According to r²SCAN+D3(BJ), Ti$_2$VS$_4$Te$_2$ in P3m1, no. 156 has an electronic DOS in a window of about ±0.2 eV centered on the Fermi energy of 0.488 states/eV per atom, a spin polarization near the Fermi level of -17.94 % and a max. atomic spin moment m$_s$ of 1.225 μB.

At the r²SCAN+SOC level, Ta$_3$Si$_5$Ge in C2, no. 5 shows an electronic DOS in a window of about ±0.2 eV centered on the Fermi energy of 0.333 states/eV per atom.

At the rSCAN level, Sc$_6$ZrNb in Pmm2, no. 25 shows an electronic DOS in a window of about ±0.2 eV centered on the Fermi energy of 1.333 states/eV per atom.

At the DFT-PBEsol level, Mg$_3$Pd$_2$Zn in Cmmm, no. 65 shows an electronic DOS in a window of about ±0.2 eV centered on the Fermi energy of 0.327 states/eV per atom.

At the DFT (LDA) level, ZrPt$_2$Si$_2$ in I4/mmm, no. 139 (on the lattice of ZrNi2Si2) shows an electronic DOS in a window of about ±0.2 eV centered on the Fermi energy of 0.529 states/eV per atom.

According to SOGGA, V$_4$Mo$_3$Ru$_2$ in P$\bar{3}$m1, no. 164 (at 4 GPa) has an electronic DOS in a window of about ±0.2 eV centered on the Fermi energy of 0.682 states/eV per atom.

At the vdW-DF2 level, Ag2O in R-3m (+3.6% biaxial strain in the (0001) plane, other dimensions held) shows an electronic DOS in a window of about ±0.2 eV centered on the Fermi energy of 0.794 states/eV per atom, an E$_{strain}$ of 15.56 meV atom⁻¹ and an avg. in-plane stress (+ = tension) of 3.802 GPa.

According to hybrid DFT (HSE06), Zr$_2$TiCN$_2$ in P3m1, no. 156 (+3.6% shear strain between [0001] and [1-100]) has an electronic DOS in a window of about ±0.2 eV centered on the Fermi energy of 0.243 states/eV per atom.

According to vdW-DF3-opt2, Ag$_4$Mg$_5$Tl in P4/mmm, no. 123 (+4.5% biaxial strain in the (001) plane) has an electronic DOS in a window of about ±0.2 eV centered on the Fermi energy of 0.321 states/eV per atom.

At the LAK level, W3Mo3Pt2 in P-4m2 (-1.2% biaxial strain in the (001) plane) shows an electronic DOS in a window of about ±0.2 eV centered on the Fermi energy of 0.690 states/eV per atom.

At the vdW-DF-cx level, PdCoAuIn in Pmmm, no. 47 shows an electronic DOS in a window of about ±0.2 eV centered on the Fermi energy of 1.015 states/eV per atom, a mean magnitude of the group velocity on the Fermi surface of 1.935 10⁵ m/s, a spin polarization near the Fermi level of -74.41 % and a max. atomic spin moment m$_s$ of 1.164 μB.

According to BLYP, Ge$_5$SiC$_4$ in Imm2, no. 44 has an electronic DOS in a window of about ±0.2 eV centered on the Fermi energy of 0.236 states/eV per atom.

According to BEEF-vdW, Ta5Al in C2/m has an electronic DOS in a window of about ±0.2 eV centered on the Fermi energy of 0.809 states/eV per atom.

At the rev-vdW-DF2 level, GaSb in I$\bar{4}$m2, no. 119 shows an electronic DOS in a window of about ±0.2 eV centered on the Fermi energy of 0.420 states/eV per atom, a mean magnitude of the group velocity on the Fermi surface of 11.34 10⁵ m/s and an E − E$_{WZ}$ of 151.1 meV atom⁻¹.

At the r²SCAN+D3(BJ) level, TaS$_2$ in R$\bar{3}$m, no. 166 (at 1 GPa) shows an electronic DOS in a window of about ±0.2 eV centered on the Fermi energy of 0.497 states/eV per atom.

At the hybrid DFT (HSE06) level, CuMoSe$_3$Te in Pm, no. 6 shows an electronic DOS in a window of about ±0.2 eV centered on the Fermi energy of 0.437 states/eV per atom.

At the OFR2 level, Ru2IrCo3Ni2 in Pmmm (-1.5% biaxial strain in the (001) plane) shows an electronic DOS in a window of about ±0.2 eV centered on the Fermi energy of 1.080 states/eV per atom, a spin polarization near the Fermi level of -5.34 % and a max. atomic spin moment m$_s$ of 1.645 μB.

According to vdW-DF2, BaPbRhGe2 in I4mm has an electronic DOS in a window of about ±0.2 eV centered on the Fermi energy of 0.484 states/eV per atom.

According to DFT (LDA), CaMn$_2$P$_2$ in I4/mmm, no. 139 (-0.5% biaxial strain in the (001) plane) has an electronic DOS in a window of about ±0.2 eV centered on the Fermi energy of 0.781 states/eV per atom, a spin polarization near the Fermi level of -28.02 % and a max. atomic spin moment m$_s$ of 0.917 μB. Measurements on unstrained CaMn2P2 (P-3m1) find an ordered moment of 4.2 μB (single crystal, for Mn, 6 K, single-crystal neutron diffraction).

According to HSE06+D3(BJ), V2ReS6 in Cm (+0.75% uniaxial strain along [010]) has an electronic DOS in a window of about ±0.2 eV centered on the Fermi energy of 0.319 states/eV per atom.

According to DFT (r2SCAN), Ti2FeIr2CuGa2 in P-4m2 (-1% biaxial strain in the (001) plane) has an electronic DOS in a window of about ±0.2 eV centered on the Fermi energy of 0.378 states/eV per atom, a spin polarization near the Fermi level of 14.77 % and a max. atomic spin moment m$_s$ of 1.966 μB.

At the hybrid DFT (HSE06) level, HfPtSe$_2$Te$_2$ in C2/m, no. 12 shows an electronic DOS in a window of about ±0.2 eV centered on the Fermi energy of 0.099 states/eV per atom.

At the DFT-PBEsol level, NbWCN in Pm, no. 6 (-0.5% biaxial strain in the (001) plane) shows an electronic DOS in a window of about ±0.2 eV centered on the Fermi energy of 0.294 states/eV per atom.

According to DFT (r2SCAN), Pd$_2$Al in P6$_3$/mmc, no. 194 (on the lattice of Pd2Pb) has an electronic DOS in a window of about ±0.2 eV centered on the Fermi energy of 0.377 states/eV per atom, an elastic stiffness constant C$_{11}$ of 17.00 GPa, an elastic stiffness constant C$_{12}$ of 87.14 GPa, an elastic stiffness constant C$_{13}$ of 21.97 GPa, an elastic stiffness constant C$_{33}$ of 93.55 GPa and an elastic stiffness constant C$_{44}$ of 6.74 GPa.